Simulation summary

At the r²SCAN level, SrCO$_{3}$ (P2$_{1}$/m) shows a field gradient Vzz (Sr) of -3.04 ×10²¹ V/m², a field gradient's asymmetry (Sr) of 0.86, a quadrupole coupling size (Sr) of 22.4 MHz, a highest NQR line (Sr) of 3.50 MHz, a field gradient Vzz (C) of 3.06 ×10²¹ V/m² and a field gradient's asymmetry (C) of 0.01. Measurements on SrCO3 (Pnma) find a field gradient asymmetry of 0.16 (for Sr, by nuclear magnetic resonance, on a powder) and a quadrupole coupling of 8.4 MHz (for Sr, for ⁸⁷Sr, by nuclear magnetic resonance, on a powder).

According to r²SCAN, Ag3Ga3Sn (P63/mmc) has a field gradient Vzz (Sn) of -3.70 ×10²¹ V/m² and a field gradient's asymmetry (Sn) of 0.00.

According to r2SCAN+rVV10, K6SBr2Cl2 (C2/m) has an electrons per atom (filled shells, Cl 3p) of 5.8 and a band centre from the valence band top (filled shells, Cl 3p) of -3.12 eV.

At the r2SCAN+rVV10 level, Ba2CaPt4Sb3 (P-4m2) shows a quadrupole coupling size (Ca) of 3.48 MHz and a highest NQR line (Ca) of 0.745 MHz.

According to r²SCAN, MgAu2 (Cmcm) has a plasma frequency of 7.70 eV, a rms Fermi velocity of 11.9 ×10⁵ m/s, a resistivity times mean free path of 10.1 ×10⁻¹⁶ Ω m², a lowest plasma frequency of 7.55 eV, a highest plasma frequency of 7.97 eV and a resistivity times mean free path along best axis of 9.52 ×10⁻¹⁶ Ω m².

According to r2SCAN+SOC, CaB$_{5}$O$_{8}$(OH)·H$_{2}$O (P2$_{1}$/c) has a valence spin splitting of 0.00 meV, a valence spin splitting coefficient α of 0.00 eV Å, a conduction spin splitting of 0.00 meV and a conduction spin splitting coefficient α of 0.00 eV Å.

According to r²SCAN, YGa3Si (C2/m) has a formation energy of -0.35 eV/atom.

According to r²SCAN, W$_{2}$IrPt (Pmmm) has a nearest neighbours (W–W) of 2.64 Å, a nearest neighbours (Ir–Ir) of 2.74 Å and a nearest neighbours (Pt–Pt) of 2.74 Å.

According to r2SCAN+U, Rb3Li2UBr9 (P-3m1) has a mean Bader basin volume (Rb) of 32.1 Å³, a mean Bader basin volume (Li) of 4.0 Å³, a mean Bader basin volume (U) of 19.9 Å³ and a mean Bader basin volume (Br) of 42.2 Å³.

At the r²SCAN level, NiPd$_{2}$Cu (P4/mmm) shows an electrons per atom (filled shells, Ni 3d) of 8.7, a band centre from the Fermi level (filled shells, Ni 3d) of -1.72 eV, an electrons per atom (filled shells, Pd 4d) of 9.4, a band centre from the Fermi level (filled shells, Pd 4d) of -2.96 eV, an electrons per atom (filled shells, Cu 3d) of 9.8 and a band centre from the Fermi level (filled shells, Cu 3d) of -2.29 eV.

According to r²SCAN, Ti$_{3}$TaNb (C2/m) has a mean Bader basin volume (Ti) of 14.1 Å³, a mean Bader basin volume (Ta) of 22.9 Å³ and a mean Bader basin volume (Nb) of 22.8 Å³.

According to r²SCAN, MgAg$_{5}$ (R32) has a plasma frequency of 7.94 eV, a rms Fermi velocity of 12.4 ×10⁵ m/s, a resistivity times mean free path of 10.2 ×10⁻¹⁶ Ω m², a lowest plasma frequency of 7.73 eV, a highest plasma frequency of 8.34 eV and a resistivity times mean free path along best axis of 9.59 ×10⁻¹⁶ Ω m².

At the r²SCAN level, HfNiP (P$\bar{6}$m2) shows a quadrupole coupling size (Ni) of 3.76 MHz, a highest NQR line (Ni) of 1.88 MHz, a field gradient Vzz (P) of 0.51 ×10²¹ V/m² and a field gradient's asymmetry (P) of 0.00.

According to r²SCAN, Cs$_{3}$LaTe$_{2}$O$_{9}$ (P6$_{3}$/mmc) has a volume of 17.3 Å³/atom.

According to r²SCAN, Ti$_{5}$NbRh$_{2}$ (I4/mmm) has a shear modulus of 61.5 GPa, a Young's modulus of 164 GPa, a Poisson ratio of 0.33, a density of 7.10 g/cm³, a hydrostatic bulk modulus of 161 GPa and a universal anisotropy index of 0.15.

At the r2SCAN+U level, BaNp2F11 (Ima2) shows a volume of 19.8 Å³/atom.

At the r²SCAN level, Mg$_{2}$Pd$_{3}$Ag (P$\bar{3}$m1) shows a permittivity at 633 nm (ε1) of -7.5 and a permittivity at 633 nm (ε2) of 12.

At the r²SCAN level, Sr$_{2}$PO$_{3}$N (Pnma) shows a mean Bader basin volume (Sr) of 16.5 Å³, a mean Bader basin volume (P) of 3.0 Å³, a mean Bader basin volume (O) of 14.7 Å³ and a mean Bader basin volume (N) of 17.3 Å³.

According to r²SCAN, LaGa$_{3}$Ge (Cmcm) has an electrons per atom (filled shells, Ga 4p) of 2.0, a band centre from the Fermi level (filled shells, Ga 4p) of -4.07 eV, an electrons per atom (filled shells, Ge 4s) of 1.3, a band centre from the Fermi level (filled shells, Ge 4s) of -8.44 eV, an electrons per atom (filled shells, Ge 4p) of 2.7 and a band centre from the Fermi level (filled shells, Ge 4p) of -3.32 eV.

According to r²SCAN, K$_{2}$Pd$_{3}$S$_{4}$ (Fddd) has an elastic constant (C11) of 58.1 GPa, an elastic constant (C12) of 39.2 GPa, an elastic constant (C13) of 15.5 GPa, an elastic constant (C22) of 55.2 GPa, an elastic constant (C23) of 12.7 GPa and an elastic constant (C33) of 31.1 GPa.

According to r²SCAN, Sb-121 Mossbauer data on Ti$_{4}$Sb$_{2}$AsP (P$\bar{3}$m1) has an isomer shift against InSb (Sb) of 1.00 mm/s, a quadrupole coupling (Sb) of 3.46 mm/s, a field gradient Vzz (Sb) of -7.88 ×10²¹ V/m² and a field gradient's asymmetry (Sb) of 0.00.

According to r2SCAN+rVV10, C8H9NO2S (P-1) has a distance to the next valence band of 0.16 eV.

According to r2SCAN+U shifted to the HSE06 gap, H3NiO7STb (Pnma, no. 62) has a refractive index at long wavelengths of 1.70, an electronic permittivity of 2.89, a refractive index at 589 nm of 1.71, a birefringence at long wavelengths of 0.020, a birefringence at 589 nm of 0.021 and a Abbe number of 66.

According to r²SCAN, V$_{5}$Fe$_{6}$Ga (Immm) has a volume of 12.6 Å³/atom.

According to r2SCAN+U, PbMn3(PO4)3 (Imma) has an electron density of states mass of 1.9 m_e, an effective density of conduction states at 300 K of 6.7e+19 per cm³, a distance to the next conduction band of its spin of 0.71 eV, a hole mass of 8.0 m_e, a hole density of states mass of 11 m_e and an effective density of valence states at 300 K of 9.2e+20 per cm³.

According to r2SCAN+rVV10, BaLaSe2 (R-3m) has an electrons per atom (filled shells, Ba 5p) of 6.0, a band centre from the Fermi level (filled shells, Ba 5p) of -14.36 eV, an electrons per atom (filled shells, La 5d) of 2.1, an electrons per atom (filled shells, La 4f) of 0.2, a band centre from the Fermi level (filled shells, La 4f) of -2.81 eV and an electrons per atom (filled shells, Se 4p) of 4.9.

According to r²SCAN, ScPdZn4 (F-43m) has a net magnetic moment of 0.07 μB/atom.

At the r2SCAN+rVV10 level, Y$_{5}$AgTe$_{4}$ (I4/m) shows a states at the Fermi level per eV per atom of its element (Ag 4d) of 0.038, a states at the Fermi level per eV per atom of its element (Y 4d) of 0.49, a states at the Fermi level per eV per atom of its element (Te 5s) of 0.005 and a states at the Fermi level per eV per atom of its element (Te 5p) of 0.051.

At the r²SCAN level, Fe2C2N3H3F5 (C2/c) shows a bulk over shear modulus of 2.29, a longitudinal sound speed of 5.79 km/s, a transverse sound speed of 3.04 km/s, a mean sound speed of 3.40 km/s, a Debye temperature of 459 K and a minimum lattice thermal conductivity of 1.4 W/(m K).

At the r²SCAN level, Mn$_{12}$Fe$_{17}$ (I$\bar{4}$3m) shows a volume of 12.4 Å³/atom.

At the r2SCAN+rVV10 level, NH$_{4}$TcO$_{4}$ (I4$_{1}$/a) shows an elastic constant (C11) of 45.1 GPa, an elastic constant (C12) of 29.7 GPa, an elastic constant (C13) of 19.1 GPa, an elastic constant (C33) of 33.0 GPa, an elastic constant (C44) of 10.5 GPa and an elastic constant (C66) of 18.5 GPa.

According to r²SCAN, GdAuSi (P6$_{3}$/mmc) has a formation energy of -0.88 eV/atom.